{"formula": "TiHfCN", "sg": "R3m", "xc": "DFT (r2SCAN)", "volume [Å³/atom]": 11}
{"formula": "GeSiN2O", "sg": "P21", "xc": "DFT-PBEsol", "shortest distance between two atoms [Å]": 1.635}
{"formula": "In2Ga3P2As3", "sg": "Imm2", "case": "(010) surface, 6.1 Å film", "xc": "LAK", "ionization potential [eV]": 5.0}
{"formula": "(110)-oriented V₂RuFe surface", "sg": "P4/mmm", "case": "t_film = 4.1 Å", "xc": "DFT-PBE", "remark": "doubtful", "calculated band gap [eV]": 0.0}
{"formula": "Li₂SiO₃", "sg": "Cmc2₁", "case": "neutral antisite Li on the Si sublattice, 48-atom simulation cell, with respect to the elemental phases", "xc": "LAK", "remark": "doubtful: it includes the strain energy of another functional's geometry", "formation energy [eV]": 10.0}
{"formula": "Ge₂PBr", "sg": "Pmn2₁", "case": "sheet, layer count 2", "xc": "DFT-PBE", "ionization potential [eV]": 5.3}
{"formula": "ordered Sn₀.₅Ge₀.₅SSe", "sg": "Pm", "xc": "PBE+D3(BJ)", "lowest optical phonon at the zone centre (negative if imaginary) [cm⁻¹]": 73.82}
{"formula": "(100)-oriented VNbSe₄ surface", "sg": "Cmmm", "case": "t_film = 13.0 Å", "xc": "DFT-PBEsol", "mean distance to the nearest neighbour [Å]": 2.449, "distance between the film's outermost nuclei [Å]": 12.23, "shortest distance between two atoms [Å]": 2.381}
{"formula": "(101̄1)-oriented B₆P surface", "sg": "R3̄m", "case": "t_film = 9.5 Å", "xc": "DFT (r2SCAN)", "mean distance to the nearest neighbour [Å]": 1.753, "distance between the film's outermost nuclei [Å]": 9.000, "shortest distance between two atoms [Å]": 1.684}
{"formula": "3R-MoSe₂", "case": "sheet, layer count 4", "xc": "PBE+D3(BJ)", "cleavage energy [J/m2]": 0.6}
{"formula": "ordered W₀.₅Mo₀.₅Se₁.₇₅Te₀.₂₅", "sg": "P3m1", "case": "neutral Se vacancy (site 5 of 7), 36-atom simulation cell, with respect to the elemental phases", "xc": "vdW-DF", "remark": "doubtful: it includes the strain energy of another functional's geometry", "formation energy [eV]": 2.2}
{"formula": "ordered In₀.₅Ga₀.₅S₀.₅Se₀.₅", "sg": "R3m", "xc": "SevenNet-0+D3(BJ) (machine-learned potential)", "elastic constant C44 [GPa]": 5.47, "Poisson's ratio (Hill average)": 0.319}
{"formula": "ZrSiC2", "sg": "P3m1", "case": "Bi substituting for Si (site 3 of 3), 1 in 9", "xc": "DFT-PBE", "lattice constant a [Å]": 3.375, "lattice constant c [Å]": 16.88, "mean distance from the doped site to its 4 nearest neighbours [Å]": 2.321, "change in volume per atom [%]": 3.180}
{"formula": "PtPd", "case": "(101) film, t_film ≈ 14 Å, surface ∥ parent {111}_cubic, outermost Pt → Au", "xc": "DFT-PBE", "calculated band gap [eV]": 0.0}
{"formula": "CuSnO2", "sg": "P4mm", "case": "sheet, 2 layers", "xc": "PBE+D3(BJ)", "work function [eV]": 5.1}
{"formula": "TiMo₃CN", "sg": "Imm2", "xc": "DFT-PBE", "density of states within about 0.2 eV of the Fermi level [states/eV per atom]": 0.506}
{"formula": "Ti2WSi6", "sg": "C222", "case": "(001) surface, 19.4 Å film", "xc": "DFT (r2SCAN)", "work function [eV]": 3.7}
{"formula": "SrTiO3", "sg": "P4mm", "case": "neutral Sr vacancy, 40-atom cell, from the pure elements", "xc": "DFT-PBE", "formation energy [eV]": 8.3}
{"formula": "PdNiSeTe", "sg": "P3m1", "xc": "DFT-PBE", "formation energy [eV/atom]": -0.2}
{"formula": "ZrTi2N3", "sg": "Immm", "case": "Mn substituting for Ti, 10% Mn", "xc": "DFT-PBEsol", "density of states within about 0.4 eV of the Fermi level [states/eV per atom]": 0.412, "spin polarisation near the Fermi level [%]": 1.61, "net spin moment of the cell [μB]": 3.933, "largest spin moment on one atom [μB]": 3.584}
{"formula": "zinc-blende AlP", "case": "neutral Al vacancy, 54 atoms per supercell", "xc": "DFT-PBE", "mean outward shift of the defect site's first shell of neighbours [Å]": -0.001, "largest shift of a host atom [Å]": 0.026}
{"formula": "(110)-oriented Ni₂CuZn surface", "sg": "Fm3̄m", "case": "t_film = 6.1 Å", "xc": "DFT-PBE", "work function [eV]": 4.8}
{"formula": "Si₂WGeO₈", "sg": "I4̄2m", "xc": "DFT (r2SCAN)", "calculated band gap [eV]": 1.2}
{"formula": "(0001)-oriented epsilon-Lu₂S₃ surface", "case": "t_film = 12.0 Å", "xc": "DFT-PBEsol", "calculated band gap [eV]": 2.1, "lab value": "bulk Lu2S3 (R-3c): band gap = 3.44 eV (295 K, optical absorption edge)"}